formula	symmetry	system	theory	result	experiment
zincblende CdS	-	under biaxial strain of +2% in the (111) plane	PBEsol	longitudinal wave velocity of the polycrystalline aggregate 4.094 km/s; transverse elastic wave velocity in the polycrystal 1.967 km/s; Debye temperature derived from elastic moduli 224.1 K	unstrained CdS (P63mc): transverse speed of sound 1.8 km/s (300 K); unstrained CdS (hexagonal, P63mc): Debye temperature 215 K; unstrained CdS (hexagonal, point group 6mm, P63mc): longitudinal speed of sound 4500 m/s (single crystal, extensional mode)
Lu2InN3	P-3m1	-	PBEsol	ε(0) 42.7	-
Hf<sub>4</sub>CN<sub>2</sub>	I4/mmm	-	PET-MAD-S 1.6 (machine-learned potential)	elastic constant C<sub>44</sub> 142.9 GPa; isotropic Poisson ratio (VRH) 0.193; longitudinal wave velocity of the polycrystalline aggregate 5.414 km/s; transverse elastic wave velocity in the polycrystal 3.338 km/s; Debye temperature derived from elastic moduli 460.1 K	-
BN	F-43m	+1.5% uniaxial strain along [110]	GFN1-xTB (tight binding)	computed E<sub>g</sub> (direct) 9.539 eV	BN (hexagonal (h-BN), P63/mmc): smallest direct gap 6.45 eV (film, doped, 300 K, photocurrent excitation spectroscopy)
Cd2SnSSe2	I4mm	-	PBEsol	elastic constant C<sub>44</sub> 22.60 GPa; isotropic Poisson ratio (VRH) 0.324; longitudinal wave velocity of the polycrystalline aggregate 3.928 km/s; transverse elastic wave velocity in the polycrystal 2.003 km/s; Debye temperature derived from elastic moduli 235.5 K	-
Ti2Cd	I4/mmm	on the lattice of Ti2Pd	PBEsol	DOS near E<sub>F</sub> (about ±0.2 eV) 0.960 states/eV per atom; avg. Fermi velocity v<sub>F</sub> 2.827 10⁵ m/s; polarization-averaged intraband plasma energy 4.031 eV; ab-plane unscreened plasma frequency 4.355 eV; Drude plasma energy ħω_p along the c axis 3.290 eV; orientationally averaged ρλ figure of merit 10.92 10⁻¹⁶ Ω m²	-
Li<sub>6</sub>BiSb	Pmmn	superlattice period 2 + 2	PBEsol	directionally averaged lattice thermal conductivity κ<sub>L</sub> at room temperature 1.651 W/m-K; κ<sub>l</sub>,avg (300 K, no isotope scattering) 1.659 W/m-K	-
Mg2SiGeO6	R3	-	BLYP+D3(BJ)	electron effective mass m* 0.42 m_e	-
YAlN2	P3m1	at 6 GPa	HSE06@PBE	computed bandgap energy 3.00 eV	-
GaBPSb	P3m1	+4.5% biaxial strain in the (0001) plane	LDA	computed bandgap energy 0.26 eV	-
CsCl-type CsBr	Pm-3m	-	PBE0@PBE	computed bandgap energy 6.54 eV	band gap 7.3 eV
CsAu	Pm-3m	[001] axis strained by -3.6%, remaining dimensions unchanged	MACE-MPA-0 (machine-learned potential)	total energy per atom referenced to zero strain 3.414 meV per atom; tension-positive uniaxial stress -0.739 GPa	-